Calculated properties

crystal & symmetry & system & theory & atomic volume [Å³/atom] & expt. \\
\hline
Cs3K2AgSb2 & R-3m & -3% biaxial strain in the (0001) plane & OFR2 & 38.0 & - \\
ScNi5 & F-43m & -0.8% biaxial strain in the (111) plane & DFT-r2SCAN & 11.9 & unstrained ScNi5 (P6/mmm): volume 12.34 Å³/atom (diffraction) \\
Tl$_{3}$Ga$_{3}$S$_{3}$Te$_{2}$Se & P31m & - & rVV10 & 29.0 & - \\
MgIn$_{2}$P$_{2}$ & R$\bar{3}$m & - & DFT-PBEsol & 22.4 & - \\
SrCaPt$_{3}$Zn & R3m & -1.5% axial strain in the [1$\bar{1}$00] direction & r2SCAN+SOC & 18.9 & - \\
GaAlNP & R3m & +1% biaxial strain in the (0001) plane & DFT-HSE06 & 15.7 & - \\
Nb$_{8}$Au & I4/mmm & - & DFT-PBEsol & 17.5 & - \\
Al$_{4}$NAs$_{2}$P & P3m1 & - & GFN1-xTB (tight binding) & 19.3 & - \\